Simulation summary

Formula & Space group & Theory & Volume [Å³/atom] & experiment \\
\hline
Na$_{3}$N & R-3m, rhombohedral & r²SCAN & 29.8 & Na3N (Pm-3m): volume 26.37 Å³/atom (293 K, diffraction) \\